With rev-vdW-DF2, we obtain for MgZn5 in R32 a V/N of 15.7 Å^3/atom.

Calculations on Na₂Pd₃O₄ in Immm, orthorhombic (+2% uniaxial strain along [001]) with DFT-HSE06 yield a calculated minimum vertical band gap of 1.951 eV, an E_strain of 1.504 meV/atom and an applied uniaxial stress (σ > 0 for tension) of 1.906 GPa.

With r2SCAN+D4, we obtain for KH₂N in P2₁/m, monoclinic a ΔHf of -0.44 eV/atom. When it is measured, the formation enthalpy is -128.9 kJ/mol, or -0.334 eV/atom (single crystal, 298 K).

Calculations on NaScTiPbO₆ in R3, rhombohedral with DFT (LDA) (remark: doubtful) yield a hole effective mass (harmonic mean over directions) of 3.519 m_e.

With SOGGA, we obtain for KLiZnSe₂ in I-4m2, tetragonal a Debye characteristic temperature from elastic data of 237.4 K.

Calculations on B-type Sc2O3 in C2/m (+1.5% uniaxial strain along [001], other dimensions held) with HISS yield a calculated minimum vertical band gap of 6.343 eV. Experiment gives unstrained Sc2O3 (Ia-3) a band gap of 6.3 eV.

With vdW-DF3-opt2, we obtain for AgMgZnGaS4 in I-4 a calculated energy band gap of 1.71 eV.

With DFT-PBEsol, we obtain for TiNi₂Si in P6₃/mmc, hexagonal a c33 of 347.8 GPa, a c44 of 88.28 GPa, a ν (Hill average) of 0.280, an aggregate compressional wave velocity VP of 7.188 km/s, a transverse sound velocity vt of the polycrystalline aggregate of 3.971 km/s and a Debye characteristic temperature from elastic data of 571.8 K.